Simulation summary

| compound | space group | method | remark | highest Γ-point phonon frequency [cm^-1] | lab value |
|---|---|---|---|---|---|
| wurtzite BAs | P63mc | GGA-PBE | without LO-TO splitting | 683 | BAs (zinc blende, F-43m): highest zone-centre phonon 697.7 cm⁻¹ (single crystal, Raman spectroscopy) |